According to DFT (LDA), ordered Sc$_{0.8}$In$_{0.2}$N [#166] has a volume of 11 Å³/atom. At the DFT-PBEsol level, Si$_{3}$Ge$_{2}$Sn [#156] (+0.5% biaxial strain in the (0001) plane) shows a volume of 23 Å³/atom. According to DFT-PBE, LaAgO$_{2}$ [#194] has a volume of 20 Å³/atom. At the DFT-PBE level, 14H-SiC (+1.5% biaxial strain in the (10-10) plane) shows a volume of 11 Å³/atom. When unstrained SiC (P3m1) is measured, the volume is 10.35 Å³/atom (diffraction). According to PET-OMAD-S (machine-learned potential), InAlO2 [R-3m] has a volume of 12 Å³/atom. According to DFT-PBE, ordered Si$_{1.5}$Ge$_{0.5}$C [#44] (-3% biaxial strain in the (001) plane) has a volume of 13 Å³/atom. At the PET-OMAD-S (machine-learned potential) level, ZrMoC$_{2}$ [#123] (-1.5% biaxial strain in the (001) plane) shows a volume of 11 Å³/atom. At the MACE-MPA-0 (machine-learned potential) level, YAlO$_{3}$ [#8] shows a volume of 13 Å³/atom. Experimentally, YAlO3 (P63/mmc) has a volume of 12.34 Å³/atom (diffraction).